DFT results

RbTi2HTe2 in P4/mmm
functional: r²SCAN+rVV10
density: 5.20 g/cm³
cohesive energy: 3.90 eV/atom
states at Fermi level: 0.472 per eV per atom

Mn2Co2N in P4/mmm
functional: DFT-r2SCAN
largest atomic moment: 3.15 μB
magnetisation: 2.12 T
size of the spin polarisation at Fermi level: 48 %
lead of parallel spins over the best other order: 107 meV per magnetic atom

strontium selenite in Pnma
functional: DFT-PBE
formation energy: -1.86 eV/atom
experimental value: SrSeO3 (phase not stated): formation enthalpy = -250.4 kcal/mol (298 K)

spinel CuIr2S4
functional: DFT-PBE
formation energy: -0.38 eV/atom

Ho2Ir7 in R-3m
functional: DFT-PBE
density: 17.54 g/cm³
energy above competing phases: 51 meV/atom
states at Fermi level: 0.89 per eV per atom

CaLuNi8B2 in P6/mmm
functional: DFT-r2SCAN
bulk modulus: 170 GPa

Y2CuGeBi in P63/mmc
functional: DFT-r2SCAN
formation energy: -0.89 eV/atom

KAg2Br3 in P-4m2
functional: r²SCAN+rVV10
density: 4.65 g/cm³
energy above competing phases: 55 meV/atom
cohesive energy: 2.85 eV/atom

KCuSe4 in P212121
functional: DFT-r2SCAN
energy given off on taking up O2: 3.14 eV per molecule
mass that the first step takes up as O2: 3.0 %

AgAs in P212121
functional: r²SCAN+rVV10
volume: 20.7 Å³/atom

CsLuO2 in R3m
functional: r²SCANh
calculated least direct gap: 4.51 eV
density: 7.98 g/cm³
energy above competing phases: 28 meV/atom
experimental value: CsLuO2 (phase not stated): density = 7.8 g/cm³

K2Au3 in R-3m
functional: DFT-r2SCAN
volume: 27.1 Å³/atom
experimental value: K2Au3 (Immm): volume = 27.04 Å³/atom (diffraction)

Fe5Rh7 in P4/mmm
functional: DFT-r2SCAN
largest atomic moment: 3.44 μB
magnetisation: 1.75 T
size of the spin polarisation at Fermi level: 69 %
lead of parallel spins over the best other order: 23 meV per magnetic atom

K2Mn(BO3)2 in R-3m
functional: r²SCAN+rVV10
largest atomic moment: 2.45 μB
magnetisation: 0.00 T
lead of parallel spins over the best other order: -19 meV per magnetic atom

Cu3Zn(OH)6Cl2 in R-3m
functional: DFT-r2SCAN
density: 3.77 g/cm³
energy above competing phases: -8 meV/atom
cohesive energy: 3.63 eV/atom

CoCN2 in P63/mmc
functional: DFT-r2SCAN
density: 4.05 g/cm³
energy above competing phases: 108 meV/atom
cohesive energy: 5.38 eV/atom

NaLaMn2O6 in R32
functional: r²SCAN+U
net magnetic moment: 0.00 μB/atom

Li4Pt5O12 in C2/c
functional: DD-r²SCANH with spin-orbit coupling
excess of the least direct gap over the band gap by DD-r2SCANH: 0.00 eV

ZrCuSiAs-type LaZnAsO in P4/nmm
functional: DFT-r2SCAN
electronic permittivity by r2SCAN: 8.85

FeAuS2 in I-42d
functional: DFT-r2SCAN
largest altermagnetic splitting: 0.20 eV
mean altermagnetic splitting: 0.033 eV
lead of the best altermagnetic order over the best other: 151.3 meV per magnetic atom

KGd4O2N3 in R-3m
functional: the free ion's multiplets
free f ion's effective moment at 300 K: 7.9 μB

CsAgSiCl6 in P-1
functional: DFT-r2SCAN
net magnetic moment: 0.00 μB/atom

NH4HPBr3 in P-1
functional: r²SCAN+D4
net magnetic moment: 0.00 μB/atom

OsOCl4 in I4
functional: DFT-PBE
calculated band gap: 1.19 eV